Calculations on F4MnZn (P-1) with DFT-PBEsol (remark: not the ground state) yield a magnetic moment per atom of 0.83 μB/atom.

With DFT (r2SCAN), we obtain for HfV2In (P4/mmm) (on the lattice of HfZr2In) an average nearest-neighbor distance of 3.143 angstrom and a mean V-site bond distance (CN = 12) of 3.145 angstrom.

With r²SCAN+rVV10, we obtain for Ga2GeMgO6 (R-3) an optical absorption threshold at 10 per micron of 5.196 eV, a reflectivity at 589 nm of 9.229 %, a refractive index at 589 nm of 1.873, an extinction coefficient κ (λ = 589 nm) of 0.000, a refractive index at 193 nm of 2.100 and an extinction coefficient κ (λ = 193 nm) of 0.315.

With SevenNet-l3i5 (machine-learned potential), we obtain for BaHfAs2 (P63/mmc) a lowest zone-center optical phonon frequency (negative if imaginary) of 39.88 cm-1.

With hybrid DFT (HSE06), we obtain for AgCO3 (R-3c) ((0001) biaxial strain, ε∥ = +3%, ε⊥ = 0) a calculated band gap Eg of 0.00 eV.

Calculations on H16Na2O12S (P-1) (biaxially strained by +1.5% in the (001) plane) with vdW-DF-C09 yield a calculated minimum direct energy gap of 5.215 eV.

With SevenNet-l3i5 (machine-learned potential), we obtain for Co7Cu (P-6m2) a V/N of 11.1 A^3/atom.

Calculations on CeCu2La3O8 (Amm2) with hybrid DFT (HSE06) yield a magnetic moment per atom of 0.01 μB/atom.

With MACE-MPA-0+D3(BJ) (machine-learned potential), we obtain for C12H10Cl2ZnN2O4 (P-1) (remark: doubtful: it relaxed to a cell whose proportions differ from the given one's by over 8%) a ΔHf of -0.51 eV atom⁻¹.

With DFT-PBEsol, we obtain for F6NiPd (R-3) (udud magnetic order) an average nearest-neighbor distance of 1.933 angstrom.

In experiments on Co2Ta (Fd-3m) at ambient pressure, the volume is 12.59 Å³/atom (diffraction). Calculations on Co2Ta (Fd-3m) (under 3 GPa) with EAM (force field) yield a V/N of 12.8 A^3/atom.

Calculations on CoCsS2 (R3m) (in the CsIrS2 lattice) with r²SCAN+rVV10 yield a mh* (harmonic average over directions) of 2.376 mₑ.